First-principles data

[DFT-HSE06] delta-HfN: Debye temperature = 512 K [lab value: Debye temperature 421 K (B1, calorimetric, computed per mole of metal atoms only, low-temperature specific heat)]
[r2SCANh] PbTaSe₂ (P-6m2, #187): Debye temperature = 188 K [lab value: Debye temperature 161 K (from the low-temperature heat capacity, on a single crystal)]
[PBE0] chalcopyrite ZnSnAs₂: Debye temperature = 289 K [lab value: Debye temperature 271 K (chalcopyrite)]
[HSE06+D3] rock-salt TiN (Fm-3m): Debye temperature = 1005 K [lab value: Debye temperature 636 K (B1, calorimetric, computed per mole of metal atoms only, low-temperature specific heat)]
[PBE0] Gd₃Ga₅O₁₂ garnet: Debye temperature = 513 K [lab value: Debye temperature 520 K]
[B3LYP] rock-salt SmS (Fm-3m), 4f electrons in the valence: Debye temperature = 270 K [lab value: Debye temperature 247 K (black, single crystal, calorimetric, thermal relaxation calorimetry)]
[HSE06+D3] LaOs4Sb12 (Im-3) (remark: perhaps far from converged in the k-mesh): Debye temperature = 306 K [lab value: Debye temperature 270 K (single crystal, calorimetric, relaxation calorimetry)]
[r2SCANh] YNiGe₃ (Cmmm, #65): Debye temperature = 411 K [lab value: Debye temperature 236 K (from the heat capacity, on a single crystal)]
[r2SCAN0] LiYF4 (I41/a): Debye temperature = 436 K
[r2SCAN0] Ba2BiFeS5 (Pnma): Debye temperature = 225 K
[PBE0] zinc-blende ZnS: Debye temperature = 361 K [lab value: Debye temperature 346 K (from elastic constants, from measured elastic constants)]
[PBE0] LuNiSi3 (Cmmm): Debye temperature = 497 K
[B3LYP] MnGa₄ (Im-3m, #229): Debye temperature = 342 K [lab value: Debye temperature 389 K (cubic PtHg4 type, calorimetric, relaxation calorimetry)]
[B3LYP] EuO (Fm-3m): Debye temperature = 346 K [lab value: Debye temperature 353 K]
[r2SCAN0] Ba₂NiWO₆ (Fm-3m, #225): Debye temperature = 457 K
[HSEsol] 1T-HfTe2 (P-3m1): Debye temperature = 170 K